When Au substituting for V in CV2 [P-3m1] (1 in 18) is calculated with r2SCAN, the substitution energy E_sub is 3.1 eV.
When Fe substituting for Pt in PtTe2 [P-3m1] (1 in 9) is calculated with r2SCAN+rVV10, the substitution energy E_sub is 1.2 eV.
We ran LDA on Zn_Cu (10-fold site) in Al5Cu3Ir2 [C2/m] (1 in 12) and found that its density of electronic states g(E) within roughly 0.4 eV on either side of the Fermi level is 0.314 states/eV per atom.
When Cl_Se in VAu3Se4 [P-43m] (1 in 16) is calculated with r2SCAN (remark: doubtful: the run may have ended in a false, metastable or unconverged electronic or spin state), the theoretical maximum bandgap in the neighbourhood of the Fermi energy is 0.539 eV and the theoretical E_gap (HOMO-LUMO) is 0.000 eV.
When PtPd5Cr2 [I4/mmm] is calculated with r2SCAN (remark: not the ground state), the enthalpy of mixing ΔH_mix from the Pm-3m end members CrPt3 and CrPd3 is -8.843 meV atom⁻¹, the isotropic Poisson ratio (VRH) is 0.332, the longitudinal sound speed in the polycrystalline material is 4.694 km/s, the polycrystalline shear wave velocity is 2.352 km/s and the elastic-constant Debye temperature TD is 320.5 K.
We ran r2SCAN+D3(BJ)-ATM on Br_O (site 2 of 2) in MgSiO3 post-perovskite [Cmcm] (1 in 36) and found that its substitution energy E_sub is 11.1 eV.
We ran mBEEF on Mg_Li in layered RhLiO2 (1 in 13) (remark: doubtful: it includes the strain energy of another functional's geometry) and found that its substitution energy E_sub is 0.6 eV.
We ran PBEsol on neutral O_i in Pd2BaP [I41/amd] (32-atom cell, from the pure elements) and found that its defect formation energy is -2.4 eV.
When Pd_Ag in AgC4N3 [Ima2] (1 in 4) is calculated with MVS, the cell spin magnetic moment is 1 μB and the maximum local spin moment is 0.840 μB.
We ran PBEsol on Co3RuNi2Ga6 [I4mm] (remark: doubtful: the cell and its end members may not have kept one structure) and found that its enthalpy of mixing ΔH_mix from the P4/mmm end members Co2NiGa3 and Ru2NiGa3 is 0.926 meV atom⁻¹.
When Zn4Au4Sr5BaAs8 [C2/m] is calculated with PET-MAD-S 1.6+D3(BJ) (machine-learned potential), the bulk elastic modulus is 59 GPa.
We ran HSE06 on Cl_Se in Hg4S2SeTe [Pmm2] (1 in 4) (remark: doubtful: it includes the strain energy of another functional's geometry) and found that its substitution energy E_sub is 0.0 eV.
When BiIn2Au6Sb3 [Pm] is calculated with PBEsol, the volume is 23 Å³/atom.
We ran AM05 on BaSrGe2N4 [I-4] and found that its direction-averaged hole mass mh (harmonic mean) is 0.999 mₑ.
We ran r2SCAN on Au_Pt in AlCuPtIr [F-43m] (1 in 8) and found that its density of electronic states g(E) within roughly 0.4 eV on either side of the Fermi level is 0.338 states/eV per atom.
We ran r2SCAN on Sc4RhAg3 [P4/mmm] and found that its volume is 19 Å³/atom.
When the (0001) facet of Sr3As2 [P-3m1] (6.7 Å film) is calculated with r2SCAN, the EA is 1.6 eV.
We ran PBEsol on CoY3 [Pnma] and found that its volume is 25 Å³/atom.
We ran PBEsol on Ga3InZn2Pd8Sc2 [Immm] and found that its density of electronic states g(E) within roughly 0.4 eV on either side of the Fermi level is 0.372 states/eV per atom and its enthalpy of mixing ΔH_mix from the Immm end members ScPd4ZnGa2 and ScPd4ZnIn2 is 3.644 meV atom⁻¹.
When Zr2Nb2C3 [C2/m] is calculated with PET-OMAD-S (machine-learned potential), the lowest q = 0 optical phonon frequency ν_opt (minus sign if imaginary) is 190.7 1/cm.
When Mo13Nb2Ta [P4/mmm] is calculated with r2SCAN+D3(BJ)-ATM, the enthalpy of mixing ΔH_mix from the Pm-3m end members Nb3Mo13 and Ta3Mo13 is -0.059 meV atom⁻¹.
We ran r2SCAN on neutral Ag_i in Ag6TeO8 [R-3] (30-atom cell, from the pure elements) and found that its defect formation energy is 1.0 eV.
We ran r2SCAN on CoZr3 [Cmcm] and found that its lattice constant a is 3.245 Å, its cell length b is 10.76 Å, its c is 9.065 Å, its mass density is 6.978 g/cm^3, its average distance from each atom to its closest neighbor is 2.578 Å and its average bond length from Zr to its 2 closest atoms is 2.582 Å. Measurements on it find a = 3.27, b = 10.84, c = 8.95 Å (diffraction, on the paper's own axes) and a density of 7.07 g/cm³ (PuBr3 (BRe3) type).
When KCrTe2 [R-3m] is calculated with MACE-MPA-0 (machine-learned potential), the volume is 30 Å³/atom.
We ran vdW-DF-C09 on Ru4MoHf5 [P4/mmm] and found that its density of electronic states g(E) within roughly 0.2 eV on either side of the Fermi level is 0.467 states/eV per atom.
We ran N12 on Ir2CoNi [I4/mmm] and found that its density of electronic states g(E) within roughly 0.4 eV on either side of the Fermi level is 1.537 states/eV per atom, its spin polarization near the Fermi level is -3.51 % and its maximum local spin moment is 0.148 μB.
We ran HSE06 on the (100) facet of Pt4Rh4Mo [I4/mmm] (4.1 Å film) and found that its density of electronic states g(E) within roughly 0.2 eV on either side of the Fermi level is 1.057 states/eV per atom.
We ran LDA on the (100) surface of Ca2Ir2Ni [Immm] (4.3 Å film) (remark: doubtful: the average over energy may be far from the value at the Fermi level itself, and can even change the other way) and found that its density of electronic states g(E) within roughly 0.2 eV on either side of the Fermi level is 1.128 states/eV per atom.
When La4AgZn2Al [C2/m] is calculated with PBEsol, the density of electronic states g(E) within roughly 0.4 eV on either side of the Fermi level is 0.926 states/eV per atom.
We ran r2SCAN on a neutral Zr vacancy (13-fold site) in Zr6AuSn2 [P31m] (27-atom cell) and found that its average outward displacement of the defect's nearest neighbors is -0.037 Å and its maximum atomic displacement in the host lattice is 0.141 Å.
We ran r2SCAN on Li_Cu in CuNi3La2As4 [P-4m2] (1 in 4) and found that its density of electronic states g(E) within roughly 0.4 eV on either side of the Fermi level is 0.376 states/eV per atom.
When the (11-20) facet of VInSe2 [P-6m2] (8.2 Å film) is calculated with r2SCAN, the vacuum work function is 4.7 eV.